Simulation summary

According to hybrid DFT (HSE06), orthorhombic In2GaP2As (Imm2) has a theoretical smallest direct gap of 1.272 eV.

At the r²SCAN+rVV10 level, cubic La2FeAlO6 (Fm-3m) shows a volume of 11.3 Å³ per atom.

At the optB88-vdW level, hexagonal TiSiC2 (P63mc) (remark: doubtful: it includes the strain energy of another functional's geometry) shows an energy of formation of -0.18 eV per atom.

At the PET-MAD-S 1.6 (machine-learned potential) level, hexagonal NaSnN (P63mc) (-2% axial strain in the [0001] direction) shows a volume of 17.3 Å³ per atom. In experiments on unstrained NaSnN (P63mc), the volume is 17.44 Å³/atom (220 K, diffraction).

According to DFT (PBEsol), trigonal ordered Mg0.25Cd0.5Zn0.25S (P3m1) has a lowest optical phonon at the zone centre (negative if imaginary) of 34.30 cm⁻¹, a mean electronic relative permittivity of 5.613 and a long-wavelength refractive index (mean over directions) of 2.369.

According to DFT (r2SCAN), L10 NiCu (P4/mmm) (-1.6% biaxial strain in the (001) plane) (remark: doubtful) has a density of states within about 0.2 eV of the Fermi level of 0.986 states/eV per atom.

According to hybrid DFT (HSE06), tetragonal Ba2SrTi3O9 (P4mm) has a theoretical smallest direct gap of 3.747 eV.

At the revPBE level, orthorhombic PbZnSeTe (Fmmm) (under 6 GPa) shows a density of states within about 0.2 eV of the Fermi level of 0.459 states/eV per atom.